First-principles data

According to DFT (r2SCAN), Pb1 Si7 [P4̄3m] has a volume of 22 A^3/atom.

At the r²SCAN+rVV10 level, Cd5Al2Te8 [I-4m2] shows a volume of 33 A^3/atom.

According to HSE06+D3, Cd1 Li2 Si1 Te4 [I4̄2m] has a volume of 28 A^3/atom.

At the r²SCAN+rVV10 level, Ag2 Cd1 Se3 Sn1 Te1 [Cm] shows a volume of 29 A^3/atom.

At the r²SCAN+rVV10 level, Ca1 Ge2 Ni2 [I4/mmm] shows a volume of 16 A^3/atom.

According to DFT (r2SCAN), Ce3GeTe2 [C2/m] has a volume of 32 A^3/atom.

At the DFT (r2SCAN) level, Er1 Hf3 N4 [Pm3̄m] shows a volume of 12 A^3/atom.

Experimentally, InAs (F-43m) has a volume of 27.79 Å³/atom (diffraction). At the r²SCAN+rVV10 level, indium arsenide shows a volume of 28 A^3/atom.